DFT results

Within hybrid DFT (HSE06), Ti6CN5 (P-31m, No. 162) is found to have a density of states within about 0.4 eV of the Fermi level of 0.217 states/eV per atom.

Zn5S3Se2 (Cm, No. 8) was studied in DFT-PBEsol, where its formation energy equals -0.8 eV/atom.

Within TASK, InGaSe2 (R3m, No. 160) is found to have a calculated smallest direct gap of 1.684 eV.

InGaAl3N5 (Imm2) was studied in DFT-PBEsol, where its formation energy equals -1.0 eV/atom.

Ti2VC3 (P-3m1, No. 164) was studied in revTPSS, where its formation energy equals -0.9 eV/atom.

Ba2SbCl (R-3m, No. 166) was studied in DFT (LDA), where its calculated smallest direct gap equals 0.708 eV.

Au2PdZn (P4/mmm, No. 123) was studied in SOGGA, where its bulk modulus equals 178 GPa.

Within PBEsol+SOC, Ir2Ni (P-3m1, No. 164) is found to have a density of states within about 0.4 eV of the Fermi level of 1.342 states/eV per atom, a largest spin moment on one atom of 0.069 μB and a largest orbital moment on one atom, in size of 0.008 μB.

Within BEEF-vdW, La2CoGa (R3m, No. 160) (remark: doubtful: it relaxed to a cell whose proportions differ from the given one's by over 8%) is found to have a formation energy of -0.3 eV/atom.

CdAlSbSe (R3m, No. 160) (ε_biax = -3% in the (0001) plane) was studied in DFT-PBEsol, where its lowest optical phonon at the zone centre (negative if imaginary) equals 39.21 cm⁻¹.

HfAuNiZn (F-43m, No. 216) was studied in DFT (r2SCAN), where its lowest optical phonon at the zone centre (negative if imaginary) equals 82.10 cm⁻¹.

TaNiGe (P63mc, No. 186) was studied in MS-B86bl, where its volume equals 14 Å³/atom.

Within DFT-PBEsol, SrPtZn2Si (I4mm, No. 107) is found to have a phonon-limited resistivity at 300 K of 17 μΩ cm.

Within hybrid DFT (HSE06), Mo2IrRh (I4/mmm, No. 139) is found to have a formation energy of -0.3 eV/atom.

Within DFT-PBEsol, Hf2InN (P63/mmc, No. 194) (ε_biax = +2% in the (11-20) plane) is found to have a volume of 17 Å³/atom.

Within DFT (r2SCAN), RbK3Zn2As2H2 (Pm) (-3.6% uniaxial strain along [001], other dimensions held) is found to have a mean distance to the nearest neighbour of 2.320 Å, a shortest distance from As to its first shell of neighbours of 2.408 Å and a longest distance from As to its first shell of neighbours of 2.409 Å.

Within DFT (r2SCAN), SrAl4O7 (C2/c, No. 15) (+1% [010] uniaxial strain) is found to have a longest distance from Al to its first shell of neighbours of 1.810 Å and a mean transverse strain of -0.249 %.

Au2ZrAl (P4/mmm, No. 123) was studied in PBEsol+SOC, where its calculated band gap equals 0.0 eV.

Within hybrid DFT (HSE06), Mg2Zn4S2Te3Se (C2, No. 5) (remark: doubtful: it includes the strain energy of another functional's geometry) is found to have an energy of mixing from MgZn2SSe2 and MgZn2STe2 in the Imm2 structure of -0.099 meV/atom.

Within DFT (LDA), C2HgN2 (I-42d, No. 122) (at p = 1 GPa) is found to have a volume of 18 Å³/atom. When C2HgN2 (I-42d) at ambient pressure is measured, the volume is 20.64 Å³/atom (diffraction).

Within r2SCAN0, delafossite ScCuO2 (R-3m) (+0.5% biaxial strain in the (11-20) plane) is found to have a calculated smallest direct gap of 4.707 eV, an energy relative to the unstrained cell of 0.703 meV/atom and a mean in-plane stress, positive in tension of 1.780 GPa. When unstrained ScCuO2 (3-layer polytype, R-3m) is measured, the optical gap is 3.88 eV (powder, UV-vis absorption spectra).

ZrTaCoSi2 (F222) was studied in PBEsol+SOC, where its density of states within about 0.4 eV of the Fermi level equals 0.800 states/eV per atom, its largest spin moment on one atom equals 1.017 μB and its largest orbital moment on one atom, in size equals 0.092 μB.

Sr3CaH8 (I4/mmm, No. 139) was studied in DFT (LDA), where its formation energy equals -0.8 eV/atom.

Within DFT (r2SCAN), Pd3In (P63/mmc, No. 194) is found to have a formation energy of -0.5 eV/atom. As measured, Pd3In (I4/mmm) has a formation enthalpy of -212.6 kJ/mol (powder, 320 K, liquid-tin solution calorimetry).

Within DFT-PBEsol, Al4PAs2Sb (P-42m, No. 111) is found to have a mean electron effective mass of 0.18 m_e.

Ti2GeSi (Amm2, No. 38) was studied in PET-OMat-S (machine-learned potential), where its formation energy equals -0.4 eV/atom.

Within hybrid DFT (HSE06), Be2AuGaSe4 (I-42m, No. 121) is found to have a lowest optical phonon at the zone centre (negative if imaginary) of 45.84 cm⁻¹.

Within DFT (r2SCAN), Mg2Nb2O7 (C2/m, No. 12) is found to have a mean distance from the Mg site to its 6 nearest neighbours of 2.151 Å.

O3-LiMoO2 (at p = 4 GPa) was studied in PBEsol+DMFT, where its largest lasting moment of a d shell in the paramagnet equals 0.123 μB, its largest instantaneous moment of a d shell equals 1.619 μB and its mass enhancement of the quasiparticles equals 1.152.

Ti3Rh (Fm-3m, No. 225) was studied in DFT-PBEsol (remark: not the ground state), where its density of states within about 0.2 eV of the Fermi level equals 1.583 states/eV per atom, its mean Fermi velocity equals 2.916 10⁵ m/s, its spin polarisation near the Fermi level equals -2.48 % and its largest spin moment on one atom equals 0.227 μB.

Within r2SCAN+D3(BJ), W2SeSTe2 (P1) is found to have a density of 8.834 g/cm³, a mean distance to the nearest neighbour of 2.527 Å, a lattice constant a of 6.720 Å, a lattice constant b of 6.722 Å, a lattice constant c of 7.938 Å and a mean distance from Se to its 3 nearest neighbours of 2.532 Å.

GaAlNP (R3m, No. 160) was studied in DFT (r2SCAN), where its lowest optical phonon at the zone centre (negative if imaginary) equals 127.5 cm⁻¹.